First-principles data

BEEF-vdW predicts that CsNaTlBi [No. 160] has a mh* (harmonic average over directions) of 0.484 mₑ.
DFT (r2SCAN) gives wolframite-type MgWO4 [P2/c] (+1% biaxial strain in the (001) plane, other dimensions held) (remark: doubtful) a mh* (harmonic average over directions) of 2.533 mₑ.
DFT (r2SCAN) gives ilmenite-type LN [No. 148] a mh* (harmonic average over directions) of 1.750 mₑ.
Experimentally, unstrained FeSi2 (Cmce) has a hole mass of 0.9 m_e (multi-band fit to Udono's measured conductivity). hybrid DFT (HSE06) gives beta-iron disilicide (-1.5% biaxial strain in the (100) plane) (remark: doubtful: two programs disagree under PBEsol) a mh* (harmonic average over directions) of 0.260 mₑ.
DFT (r2SCAN) gives K2NaLaF6 [No. 87] (remark: doubtful) a mh* (harmonic average over directions) of 3.728 mₑ.
mBJ gives Sr2ScTaO6 [P4/mmm] (remark: doubtful) a mh* (harmonic average over directions) of 1.691 mₑ.
GLLB-SC gives In3GaP4 [No. 38] (+0.75% biaxial strain in the (001) plane) a mh* (harmonic average over directions) of 0.193 mₑ.
HSE03 gives C10H8I2N2Pt [No. 15] (at 2 GPa) (remark: doubtful) a mh* (harmonic average over directions) of 2.013 mₑ.